Calculated properties

Within HSE06, SnGeClF3 (P213) is found to have a theoretical E_g^dir of 4.81 eV and a theoretical electronic band gap E_g with SOC included of 4.73 eV. Within HSE06, Ge2ON2 (Cmc21) is found to have a theoretical E_g^dir of 4.65 eV. Within HSE06, MgGeP2 (I-42d) is found to have a theoretical E_g^dir of 2.11 eV, a theoretical electronic band gap E_g with SOC included of 2.10 eV, a mass per unit volume of 2.99 g/cm^3 and a signed distance to the hull of all other phases (positive above) of 3 meV atom⁻¹. In the lab, MgGeP2 (sphalerite, F-43m) shows a band gap of 2.0 eV and a density of 2.92 g/cm³ (298 K, X-ray). Within HSE06, AlZn6AgTe2S6 (Cm) is found to have a theoretical E_g^dir of 2.03 eV and a theoretical electronic band gap E_g with SOC included of 1.98 eV. Within r2SCANh, Li3AsSe4 (I-42m) is found to have a theoretical E_g^dir of 2.40 eV, a mass per unit volume of 3.59 g/cm^3 and a signed distance to the hull of all other phases (positive above) of 12 meV atom⁻¹. Within HSE06, PbGe12Si11O48 (P1) is found to have a theoretical E_g^dir of 4.49 eV and a theoretical electronic band gap E_g with SOC included of 4.51 eV. Within HSE06, KSb(PO4)2 (R-3) is found to have a theoretical E_g^dir of 5.39 eV. ordered Sn0.1Ge0.9 (P-1) was studied in HSE06, where its theoretical E_g^dir equals 0.59 eV and its theoretical electronic band gap E_g with SOC included equals 0.48 eV. Experiment gives Sn0.1Ge0.9 (alloy, Fd-3m) a smallest direct gap of 0.53 eV (film, 59 nm, 82 K, photovoltage spectroscopy). RaB2O4 (R3c) was studied in HSE06, where its theoretical E_g^dir equals 6.34 eV. Ca2TeSe (R-3m) was studied in HSE06, where its theoretical E_g^dir equals 3.28 eV and its theoretical electronic band gap E_g with SOC included equals 2.02 eV. V7BiSr8K8O32 (P1) was studied in HSE06, where its theoretical E_g^dir equals 3.80 eV. SrCa2O3 (I4/mmm) was studied in HSEsol, where its theoretical E_g^dir equals 4.95 eV, its theoretical electronic band gap E_g with SOC included equals 4.88 eV, its mass per unit volume equals 4.10 g/cm^3 and its signed distance to the hull of all other phases (positive above) equals 38 meV atom⁻¹. Within rev-vdW-DF2, 2H-MoS2 (P63/mmc) is found to have a theoretical E_g^dir of 1.67 eV. Within HSE06, BeSr3O4 (Pbcm) is found to have a theoretical E_g^dir of 5.05 eV and a theoretical electronic band gap E_g with SOC included of 5.05 eV. Within HSE06, scandium oxyorthosilicate (Sc2SiO5) (C2/c) is found to have a theoretical E_g^dir of 6.62 eV, a mass per unit volume of 3.41 g/cm^3 and a signed distance to the hull of all other phases (positive above) of -7 meV atom⁻¹. Measurements on Sc2SiO5 (monoclinic C2/c) find a density of 3.52 g/cm³ (single crystal). Within HSE06, TlGeAsO6 (P-31c) is found to have a theoretical E_g^dir of 2.59 eV and a theoretical electronic band gap E_g with SOC included of 2.50 eV.